| formula | symmetry | case | functional | theoretical band gap [eV] | measured |
|---|---|---|---|---|---|
| cubic boron arsenide | F-43m, #216 | under biaxial strain of -1.2% in the (111) plane | WC | 1.02 | unstrained BAs (zincblende, F-43m): band gap = 1.82 eV |
| zinc-blende beryllium selenide | F-43m, #216 | +1.2% uniaxial deformation along [110] | B3LYP | 4.05 | unstrained BeSe (F-43m): band gap = 4.0 eV |
| GaP (gallium phosphide) | - | under biaxial strain of +1% in the (001) plane | DFT (LDA) | 1.27 | unstrained GaP (sphalerite, F-43m): band gap = 2.24 eV (298 K) |
| α-Zr2N2S | - | (0001) plane strained biaxially by +2%, remaining dimensions unchanged | DFT-HSE06 | 1.49 | Zr2N2S (P63/mmc): optical gap = 2.9 eV (film, nanostructure, 99 nm, ellipsometry) |
| cubic yttrium titanium nitride YTi3N4 | Pm-3m, #221 | - | PW91 | 0.00 | - |
| cubic ordered ZnTe0.75Se0.25 | P-43m, #215 | - | PBE0@PBE | 2.67 | - |
| tetragonal GaBP2 | P-4m2, #115 | external pressure of 1.5 GPa | PBEsol0 | 1.62 | - |
| Rb2NiF6 | Fm-3m | - | DFT-PBEsol | 1.81 | - |
| tetragonal ordered Rb0.5K0.5Br | P4/mmm, #123 | - | LAK | 4.86 | - |
| ZnO (zinc oxide) | - | external pressure of 6 GPa | HSE06@PBE | 2.66 | ZnO (wurtzite, P63mc) at ambient pressure: band gap = 3.4 eV (300 K) |
| tetragonal ordered ZnSe0.5Te0.5 | P-4m2, #115 | under biaxial strain of -3.6% in the (001) plane | GW (G₀W₀@PBE) | 1.78 | unstrained ZnSe0.5Te0.5 (alloy, F-43m): band gap = 2.3 eV |
| trigonal cesium platinum carbide Cs2PtC2 | P-3m1, #164 | - | DFT-PBEsol | 1.13 | - |
| CuAu-type In0.5Ga0.5P | - | - | DFT-PBEsol | 0.91 | In0.5Ga0.5P (alloy, F-43m): band gap = 1.9 eV (295 K) |
| T2-MgAl2C2 | P-3m1, #164 | - | LAK | 2.36 | - |
| fluorite-type barium fluoride | - | - | B3LYP | 9.08 | band gap = 10.5 eV |
| cubic intermetallic Co3NiAl4 | Im-3m, #229 | - | DFT-r2SCAN | 0.00 | - |
| tetragonal ordered In0.5Ga0.5N | P-4m2, #115 | - | DFT-PBEsol | 0.29 | In0.5Ga0.5N (alloy, wurtzite, P63mc): band gap = 1.75 eV (film, 295 K, optical absorption) |
| trigonal magnesium beryllium nitride MgBe2N2 | P-3m1, #164 | external pressure of 1.5 GPa | GW (G₀W₀@PBEsol) | 5.67 | - |
| NaHg2 | P6/mmm | - | DFT-PBEsol | 0.00 | band gap = 0 eV (hexagonal, a metal, no gap) |
| Si2P2O | Cmc21 | - | PBE+D3 | 1.38 | - |
| trigonal gallium aluminum nitride Ga2AlN3 | P-3m1, #164 | - | DFT-PBEsol | 1.58 | Ga2AlN3 (alloy, P63mc): band gap = 4.09 eV (film, photoluminescence peak) |
| trigonal InB2N2P | P3m1, #156 | - | r²SCAN0 | 2.09 | - |
| pyrite iron disulfide | - | - | DFT-HSE06 | 1.85 | - |
| hexagonal rubidium oxide RbO | P63/mmc, #194 | - | HSE06@PBE | 4.07 | - |
| WC-type NbN | P-6m2 | -2% uniaxial strain along [11-20] | DFT-PBE | 0.00 | unstrained NbN (phase not stated): band gap = 0 eV (a metal, no gap) |
| trigonal gallium indium phosphide GaIn2P3 | P3m1, #156 | - | HSE03 | 1.26 | - |
| tetragonal perovskite lead titanate | - | (001) plane strained biaxially by -2.4%, remaining dimensions unchanged | DFT (LDA) | 1.40 | - |
| NaCl-type barium sulfide | - | (001) plane strained biaxially by +2.4%, remaining dimensions unchanged | DFT-PBE | 2.19 | unstrained BaS (Fm-3m): band gap = 3.78 eV |
| CuAu-ordered Ga0.5Al0.5N | - | - | HSE06@PBE | 4.17 | - |
| rhombohedral LuBSe3 | R-3c, #167 | - | HSE06@PBE | 2.56 | - |
| cubic intermetallic TiTaNb2 | Fm-3m, #225 | - | DFT-r2SCAN | 0.00 | - |
| AlSb (aluminum antimonide) | - | - | GW (G₀W₀@PBE) | 1.65 | band gap = 1.6 eV |